Simulation summary

CS2 (space group Cmce), at 4 GPa
functional: rVV10
computed minimum vertical band gap: 2.027 eV

AmO2 (space group P4_2/mnm)
functional: WC
remark: doubtful: it includes the strain energy of another functional's geometry
energy relative to the fluorite phase: 136.4 meV/atom

ZrCo7 (space group P-6m2)
functional: EAM (force field)
elastic modulus C44: 54.45 GPa
isotropic Poisson ratio (VRH): 0.358
longitudinal wave velocity of the polycrystalline aggregate: 5.412 km/s
polycrystalline shear wave velocity: 2.548 km/s
Debye temperature derived from elastic moduli: 370.9 K

211 MAX phase Nb2AlC
functional: HSE06
electronic DOS in a window of about ±0.2 eV centered on the Fermi energy: 0.330 states/eV per atom
Voigt–Reuss–Hill shear modulus: 124.2 GPa
Young's modulus (Voigt–Reuss–Hill average): 304.2 GPa
elastic modulus C11: 329.1 GPa
elastic modulus C12: 98.77 GPa
elastic modulus C13: 120.9 GPa
experiment: shear modulus = 117 GPa (polycrystal, ultrasonic speeds of sound), Young's modulus = 294 GPa (polycrystal)

Cs2SnCl2At2 (space group I4/mmm), at 1 GPa
functional: PBEsol
electron band mass: 0.22 m_e

SiZr2N (space group Immm)
functional: PBEsol
E_f: -0.7 eV/atom

Ag5Au2 (space group C2/m), -2% biaxial strain in the (100) plane
functional: r2SCAN
lattice parameter a: 5.178 Å
length of lattice vector b: 2.856 Å
lattice constant c: 16.30 Å
volumetric mass density: 12.90 g cm⁻³
avg. NN distance r_NN: 2.839 Å
shortest bond length from Au to its first coordination sphere: 2.849 Å

Ag4In3 (space group I4mm)
functional: r2SCAN
remark: doubtful
electronic DOS in a window of about ±0.2 eV centered on the Fermi energy: 0.336 states/eV per atom

In3Al2N3P2 (space group Cm)
functional: r2SCAN
volume per atom: 17 A^3/atom

BaSrRhH5 (space group Imm2), +2.4% uniaxial strain along [100]
functional: MS2
electron band mass: 0.73 m_e

ordered PbS0.75Se0.25 (space group Pmm2)
functional: DSH
computed minimum vertical band gap: 1.470 eV

RuCu3Al8 (space group C222)
functional: r2SCAN
lattice parameter a: 4.901 Å
length of lattice vector b: 8.437 Å
lattice constant c: 8.543 Å
volumetric mass density: 4.772 g cm⁻³
avg. NN distance r_NN: 2.514 Å

Y2Re2CSi2 (space group C2/m)
functional: PBEsol
electronic DOS in a window of about ±0.2 eV centered on the Fermi energy: 0.538 states/eV per atom

HgCoC4N4Se4 (space group I-4)
functional: PBEsol
remark: doubtful: it relaxed to a cell whose proportions differ from the given one's by over 8%
electron band mass: 2.35 m_e

Sr3HfTiMnO9 (space group P3m1)
functional: DD-r2SCANH
computed VBM–CBM gap: 3.7 eV

Fe7Sn (space group I4/mmm), -3% uniaxial strain along [001]
functional: AM05
electronic DOS in a window of about ±0.2 eV centered on the Fermi energy: 0.974 states/eV per atom
spin polarization around the Fermi energy: -8.60 %
maximum atom-resolved spin moment: 2.447 μ_B

CoNi2Si2 (space group I4/mmm)
functional: r2SCAN
volumetric mass density: 6.237 g cm⁻³
avg. NN distance r_NN: 2.345 Å
lattice parameter a: 3.460 Å
lattice constant c: 10.34 Å
⟨d⟩ from the Co site to its 8 NNs: 2.698 Å

GaSnBi (space group I4mm), +0.5% biaxial strain in the (100) plane
functional: r2SCAN
electronic DOS in a window of about ±0.2 eV centered on the Fermi energy: 0.485 states/eV per atom
avg. Fermi velocity v_F: 11.32 10⁵ m/s
strain energy per atom: 0.286 meV/atom
mean in-plane stress σ_∥ (positive = tensile): 0.311 GPa

Mg6Ni2Ag (space group P-3m1), on the lattice of Mg6Ir2Ag
functional: LDA
computed VBM–CBM gap: 0.0 eV

Ba2Cu2Cd2Te5 (space group P1)
functional: r2SCAN+rVV10+SOC
computed VBM–CBM gap: 1.0 eV

Zr2TiMoN4 (space group P2/m), -1.5% biaxial strain in the (100) plane
functional: r2SCAN
longest Ti bond length in the first coordination shell: 2.151 Å
out-of-plane strain normal to (100): 1.415 %

WRuCoAl (space group Pmmm)
functional: PBEsol
net magnetization: 0.4 μ_B/atom

CaGa2S4 (space group I4/m)
functional: PET-MAD-S 1.6 (machine-learned potential)
E_f: -1.3 eV/atom

ZnO (space group P3m1), -1.2% uniaxial strain along [11-20]
functional: LDA
direction-averaged hole mass m_h (harmonic mean): 0.470 m_e
experiment: unstrained ZnO (wurtzite, P63mc): hole mass = 0.59 m_e